Al1 Co2 Cu1 in P4/mmm, No. 123 / PET-OMat-S (machine-learned potential) (remark: without LO-TO splitting) / ω_max(Γ) 318 cm^-1
zincblende Sn0.5Ge0.5 / PET-OMat-S (machine-learned potential) (remark: without LO-TO splitting) / ω_max(Γ) 221 cm^-1
Al1 As1 In2 P2 in P3m1, No. 156 / PBEsol (remark: without LO-TO splitting) / ω_max(Γ) 418 cm^-1
Al2 Cu1 Ni1 in P4/mmm, No. 123, +3% uniaxial strain along [001] / PET-OMat-S (machine-learned potential) (remark: without LO-TO splitting) / ω_max(Γ) 328 cm^-1
As2 Ca1 Cd2 in P-3m1, No. 164 / PBEsol+D3 (remark: without LO-TO splitting) / ω_max(Γ) 199 cm^-1
rock-salt ScN in Fm-3m, -1.5% biaxial strain in the (001) plane / PBEsol (remark: without LO-TO splitting) / ω_max(Γ) 355 cm^-1 [lab value: ScN (Fm-3m): highest zone-centre phonon = 340.7 cm⁻¹ (film, spectroscopic ellipsometry)]
cubic PbTiO3 in Pm-3m / PBEsol (remark: without LO-TO splitting) / ω_max(Γ) 490 cm^-1 [lab value: PbTiO3 (tetragonal, P4mm): highest zone-centre phonon = 794 cm⁻¹ (single crystal, A1(LO3) mode, Raman)]
Cu1 La2 Ni1 Sb4 in P-4m2, No. 115 / PET-OMat-S (machine-learned potential) (remark: without LO-TO splitting) / ω_max(Γ) 183 cm^-1
O4 Ru1 Ti1 in P-42_1m, No. 113, -1% uniaxial strain along [001] / PBE (remark: without LO-TO splitting) / ω_max(Γ) 700 cm^-1
ordered Sn0.5Si0.5O2 in Cmmm, No. 65, on the lattice of SnGeO4 / MACE-MPA-0 (machine-learned potential) (remark: without LO-TO splitting) / ω_max(Γ) 735 cm^-1
As1 In4 P2 Sb1 in P-4m2, No. 115 / GFN1-xTB (tight binding) (remark: without LO-TO splitting) / ω_max(Γ) 333 cm^-1
ordered PbS0.5Se0.5 in P4/mmm, No. 123, +2% uniaxial strain along [001] / BLYP (remark: without LO-TO splitting) / ω_max(Γ) 83 cm^-1
protactinium monocarbide (PaC) in Fm-3m, No. 225 / PBEsol (remark: without LO-TO splitting) / ω_max(Γ) 389 cm^-1
Li2 N1 P1 Pb1 in P4/mmm, No. 123 / RPBE (remark: without LO-TO splitting) / ω_max(Γ) 566 cm^-1
Bi1 F6 K2 Na1 in P4/mmm, No. 123 / PBEsol (remark: without LO-TO splitting) / ω_max(Γ) 437 cm^-1
orthorhombic SiSe2 in Ibam / LDA (remark: doubtful: it relaxed to a cell whose proportions differ from the given one's by over 8%; without LO-TO splitting) / ω_max(Γ) 506 cm^-1 [lab value: highest zone-centre phonon = 515 cm⁻¹ (bulk chain structure of edge-sharing tetrahedra, Raman)]